Simulation summary

Compound, Symmetry, Case, Theory, Remark, Result, measured
SbScSe2Te, "R3m, rhombohedral", "sheet, number of layers: 3", optB88-vdW, doubtful, IP 6.5 eV, -
delta-H2Ti, "Fm-3m, cubic", "(111) facet, 7.7 Å thick", GGA-PBE, -, distance between the top and bottom atomic planes of the slab 6.864 Å; shortest nearest-neighbor distance 1.908 Å, -
ordered CsI0.25Br0.75, "Pm-3m, cubic", -, PET-OMat-S (machine-learned potential), -, Debye temperature ΘD from the average sound velocity 102.6 K, -
CTa, "F-43m, cubic", "(110) facet, 8.4 Å thick", r²SCAN, -, electronic density of states near the Fermi level (within about 0.2 eV) 0.257 states/eV per atom, -
ordered Sn0.5Ge0.5Te, "Pm, monoclinic", -, GGA-PBE, doubtful: it includes the strain energy of another functional's geometry, GeTe–SnTe mixing energy (R3m endmembers as reference) 20.32 meV atom⁻¹, -
Ga2TeSe, P63mc, "As substituting for Se, 1 in 8", revPBE+D3(BJ), "doubtful: the moment doesn't fit the electron count, so bands are partly filled on this k-mesh", total magnetization of the cell 0.555 μB; maximum atom-resolved spin moment 0.042 μB, -
InNb3, "Pm-3n, cubic", -, LDA, -, electronic density of states near the Fermi level (within about 0.4 eV) 1.348 states/eV per atom, -
Ca2N, R-3m, "C substituting for N, 14.3% C", GGA-PBE, -, electronic density of states near the Fermi level (within about 0.4 eV) 0.352 states/eV per atom, -
HfTaTe4, -, sheet, GGA-PBE, -, electronic density of states near the Fermi level (within about 0.4 eV) 0.486 states/eV per atom, -
alpha-NaO3V, -, "(001) facet, 8.4 Å thick", GGA-PBE, -, mean nearest-neighbor separation 1.823 Å; distance between the top and bottom atomic planes of the slab 6.920 Å; shortest nearest-neighbor distance 1.626 Å, -
ZnGeN2, R3m, "C substituting for N (next to 1 Ge and 3 Zn), under -0.8% of biaxial strain in the (0001) plane (on the ordered crystal's own axes), 1 in 14", GGA-PBEsol, -, substitution energy E_sub 3.0 eV, -
wurtzite InSb, -, "(10-10) facet, 12.1 Å thick", HSE, -, CBM depth below vacuum 3.9 eV, InSb (F-43m): electron affinity 4.59 eV (300 K)
Ge2HfSc2Sr, "I4mm, tetragonal", -, LDA, doubtful: it includes the strain energy of another functional's geometry, formation energy from the elements -0.4 eV per atom, -
HfSb4Sr, "Aem2, orthorhombic", "hafnium-site scandium (Sc_Hf), 1 in every 4 substituted", MACE-MPA-0 (machine-learned potential), -, substitution energy E_sub -0.9 eV, -
Co3Pd2, -, "(001) film, about 8 Å thick ({210} on the underlying cubic axes), with Ni for the outermost Pd", WC, -, WF 4.6 eV, -
Cu, "Fm-3m, cubic", -, GGA-PBEsol, -, cell volume per atom 11 A^3/atom, volume 11.60 Å³/atom (diffraction)
CoCuAl, I4mm, -, MACE-MPA-0 (machine-learned potential), -, C44 112.7 GPa; Hill-averaged Poisson ratio 0.314; longitudinal wave velocity of the polycrystalline aggregate 5.813 km s⁻¹; transverse wave speed cT in a polycrystalline solid 3.028 km s⁻¹; Debye temperature ΘD from the average sound velocity 442.9 K, -
Au3K2NaSb2, "R-3m, rhombohedral", -, r2SCAN+D4, doubtful: it includes the strain energy of another functional's geometry, K3Au3Sb2–Na3Au3Sb2 mixing energy (R-3m endmembers as reference) 50.66 meV atom⁻¹, -
Al2O3, R-3, "(11-20) surface, 4.8 Å film", HSE06@PBE, -, IP 8.3 eV, -
N2SbTh2, "I4/mmm, tetragonal", "antimony-site indium (In_Sb), (001)-oriented, in-plane biaxial strain of -2%, 1 of 5 sites doped", MACE-MPA-0 (machine-learned potential), -, substitution energy E_sub 0.8 eV, -
O3SnZn, "C2/m, monoclinic", "(001) facet, 11.8 Å thick", PBE+D3(BJ), -, IP 7.5 eV, -
Au3PS3, "R3c, rhombohedral", -, PET-MAD-S 1.6 (machine-learned potential), -, C44 8.93 GPa; highest zone-center phonon frequency of the computed cell 420.8 cm⁻¹; Hill-averaged Poisson ratio 0.390; longitudinal wave velocity of the polycrystalline aggregate 2.300 km s⁻¹; transverse wave speed cT in a polycrystalline solid 0.975 km s⁻¹; Debye temperature ΘD from the average sound velocity 117.3 K, -
AlGa2In2N8Y3, "C222, orthorhombic", -, GGA-PBEsol, -, hole eff. mass (directional harmonic avg.) 0.772 m_e, -
B1 NSc, -, "scandium-site hafnium (Hf_Sc), 1 in every 16 substituted", GGA-PBE, -, electronic density of states near the Fermi level (within about 0.4 eV) 0.069 states/eV per atom, -